1. Al2SeS (P-6m2), +1.6% biaxial strain in the (0001) plane: PET-OMat-S+D3(BJ) (machine-learned potential) (remark: without LO-TO splitting) top zone-centre optical mode 463 cm^-1
2. L12 Ni3Mn (Pm-3m): PBEsol (remark: without LO-TO splitting) top zone-centre optical mode 299 cm^-1
3. rock-salt ScS, under biaxial strain of +2% in the (001) plane, other dimensions fixed: WC (remark: without LO-TO splitting) top zone-centre optical mode 323 cm^-1
4. Mg3Hg2ZnTe6 (P3m1): PET-MAD-S 1.6 (machine-learned potential) (remark: without LO-TO splitting) top zone-centre optical mode 281 cm^-1
5. MgAu2SiS4 (Pmn21): PET-OMat-S (machine-learned potential) (remark: without LO-TO splitting) top zone-centre optical mode 497 cm^-1
6. SnZnLu6C2 (P4/mmm): PET-MAD-S 1.6 (machine-learned potential) (remark: without LO-TO splitting) top zone-centre optical mode 542 cm^-1
7. BiScO3 (R32): PBE (remark: without LO-TO splitting) top zone-centre optical mode 553 cm^-1
8. scheelite-type TcKO4 (I41/a), under 9 GPa: PBE (remark: without LO-TO splitting) top zone-centre optical mode 945 cm^-1
9. Ag2ZnSnS4 (I-42m), +5.4% shear strain between [110] and [001]: PBE (remark: without LO-TO splitting) top zone-centre optical mode 316 cm^-1
10. half-Heusler NiHfSi: LAK (remark: without LO-TO splitting) top zone-centre optical mode 304 cm^-1
11. Hg5SSe2Te2 (R3m): Stillinger-Weber (force field) (remark: without LO-TO splitting) top zone-centre optical mode 325 cm^-1
12. Al5CoTaTi (P4/mmm): PBE (remark: without LO-TO splitting) top zone-centre optical mode 364 cm^-1
13. B2 PdZr (Pm-3m): PBE (remark: without LO-TO splitting) top zone-centre optical mode 136 cm^-1
14. Mg3CdS2Se2 (P3m1): PET-OMAD-S (machine-learned potential) (remark: without LO-TO splitting) top zone-centre optical mode 357 cm^-1
15. TiThB4 (Cmmm), at the lattice parameters of ThVB4: PET-MAD-S 1.6 (machine-learned potential) (remark: without LO-TO splitting) top zone-centre optical mode 893 cm^-1
16. InYCa2Se5 (Cmc21): MACE-MPA-0 (machine-learned potential) (remark: without LO-TO splitting) top zone-centre optical mode 267 cm^-1
17. Sn3Si2GeO12 (P2), under 5 GPa: PBE (remark: without LO-TO splitting) top zone-centre optical mode 995 cm^-1
18. ThAu2Al2 (P4/nmm), +0.75% biaxial strain in the (110) plane: PET-OMat-S (machine-learned potential) (remark: without LO-TO splitting) top zone-centre optical mode 326 cm^-1
19. Ga3InNSb3 (R3m): PET-OMAD-S (machine-learned potential) (remark: without LO-TO splitting) top zone-centre optical mode 427 cm^-1
20. Mo5Ti3 (C2/m): PET-MAD-S 1.6 (machine-learned potential) (remark: without LO-TO splitting) top zone-centre optical mode 272 cm^-1
21. WZ AlAs: PBEsol (remark: without LO-TO splitting) top zone-centre optical mode 357 cm^-1 [observed: AlAs (zinc blende, F-43m): highest zone-centre phonon 363 cm⁻¹ (Raman)]
22. ScYN2 (P4/mmm), -1.5% uniaxial deformation along [100]: PBE (remark: without LO-TO splitting) top zone-centre optical mode 512 cm^-1
23. Pd5AlI2, sheet: PBEsol (remark: without LO-TO splitting) top zone-centre optical mode 264 cm^-1
24. VWO5 (I4mm): CHGNet 0.3.0 (machine-learned potential) (remark: without LO-TO splitting) top zone-centre optical mode 1009 cm^-1
25. KLaSi4 (Pmmm): PET-OMat-S (machine-learned potential) (remark: without LO-TO splitting) top zone-centre optical mode 453 cm^-1
26. Al2NiRu (P4/mmm): PBEsol (remark: without LO-TO splitting) top zone-centre optical mode 386 cm^-1
27. bulk Janus 3R-MoSSe, ε = +2% along [11-20], all other strain components zero: PBE+D3(BJ) (remark: without LO-TO splitting) top zone-centre optical mode 432 cm^-1 [observed: MoSSe (Janus 2H-type monolayer, P3m1): highest zone-centre phonon 441 cm⁻¹ (monolayer, 298 K, Raman)]
28. Zr3SrBa2O9 (Cmmm): MACE-MPA-0+D3(BJ) (machine-learned potential) (remark: without LO-TO splitting) top zone-centre optical mode 782 cm^-1
29. ScBN2 (P-6m2): rVV10 (remark: without LO-TO splitting) top zone-centre optical mode 886 cm^-1
30. Sn2ZnNi (P-3m1): LDA (remark: without LO-TO splitting) top zone-centre optical mode 253 cm^-1
31. CuNaO (F-43m): PBE (remark: without LO-TO splitting) top zone-centre optical mode 291 cm^-1
32. AlFeLa2O6 (P4/mmm): SevenNet-0 (machine-learned potential) (remark: without LO-TO splitting) top zone-centre optical mode 646 cm^-1